formula & symmetry & case & functional & remark & magnetization M [μB/atom] & expt. \\
\hline
RuIr2Co2 (0001) surface & R-3m & 10.5 Å film & r2SCAN+rVV10 & - & 1.28 & - \\
Cs2LiFeCl6 & Fm-3m & - & MS-PBEl & not the ground state & 0.50 & - \\
Mn2FePtNi4 & Cmmm & - & PBEsol+SOC & - & 1.60 & - \\
Fe2IrRh6 & C2/m & - & optB88-vdW & - & 0.61 & - \\
scheelite-type ErCrO4 (001) surface & - & 5.6 Å film & hybrid DFT (HSE06) & - & 0.67 & - \\
TaRhCoZn & F-43m & - & optPBE-vdW & - & 0.16 & - \\
ErTiGe (001) surface & P4/nmm & 7.6 Å film & LDA+U & - & 0.75 & - \\
MnAs2F12 & P-1 & 2D form, 1 layer & rVV10 & - & 0.33 & - \\
cubic RbMnF3 & - & - & hybrid DFT (HSE06) & not the ground state & 1.00 & - \\
Pt8Ni (100) surface & I4/mmm & 8.2 Å film & hybrid DFT (HSE06) & doubtful & 0.63 & - \\
U3O8 & P-31m & - & hybrid DFT (HSE06) & - & 0.18 & - \\
Ti5Co7 (10-10) surface & P-3m1 & 8.2 Å film & DFT (PBEsol) & - & 0.10 & - \\
DyS & - & slab model of the (110) surface, about 8 Å thick, with Y for the outermost Dy & DFT (r2SCAN) & doubtful: the cell isn't fully relaxed & 0.96 & - \\
FePt2Ni & I-4m2 & (100) surface, 3.7 Å film & hybrid DFT (HSE06) & - & 1.35 & - \\
Tl2MnSnCl6 & R-3 & - & DFT (PBEsol) & not the ground state & 0.50 & - \\
Mn3Cr2Fe3Co3Si5 & R3m & - & DFT (r2SCAN) & doubtful & 0.50 & - \\
Y2Zn2Al & - & (100) film, about 10 Å thick (on the ordered crystal's own axes), with Gd for the outermost Y & DFT (r2SCAN) & - & 1.11 & - \\
TiCoNiGa (110) surface & F-43m & 8.2 Å film & DFT (r2SCAN) & - & 0.26 & - \\
CaFeSn3 (100) surface & I4mm & 4.7 Å film & SCAN+rVV10 & - & 0.54 & - \\
TaCo4Al3 (100) surface & I4/mmm & 6.1 Å film & DFT (PBEsol) & - & 0.00 & - \\
Ba2CuSi2O7 & P-421m & - & r2SCAN0 & - & 0.08 & - \\
TlCrO2Cl2 & Pmm2 & 2D form, 1 layer & hybrid DFT (HSE06) & - & 0.50 & - \\
Ag2MoBr6 & R-3 & - & optB86b-vdW+SOC & - & 0.22 & - \\
NaOsF6 & C2 & - & DFT (r2SCAN) & - & 0.38 & - \\
CoAs2O6 (11-20) surface & P-31m & 4.8 Å film & DFT (r2SCAN) & not the ground state & 0.33 & - \\
Fe2AlB2 MAB phase & - & - & optB88-vdW & - & 0.47 & saturation moment per atom 0.5 μB (orthorhombic AlFe2B2 type, powder, SQUID magnetometry) \\
Fe5Pt4Pd & P2/m & (110) surface, 4.6 Å film & DFT (r2SCAN) & - & 1.82 & - \\
PdCo2NiGe2 & P3m1 & (11-20) surface, 4.0 Å film & hybrid DFT (HSE06) & - & 0.81 & - \\
TiFeP (10-10) surface & P-62m & 20.4 Å film & DFT (PBEsol) & - & 0.12 & - \\
RhCo4Ga5 (110) surface & P4/mmm & 6.1 Å film & DFT-LDA & doubtful & 0.00 & - \\
CuPd4O8 & R3m & - & DFT (PBEsol) & - & 0.02 & - \\
MnFeAl & I4mm & - & DFT (r2SCAN) & doubtful & 0.43 & - \\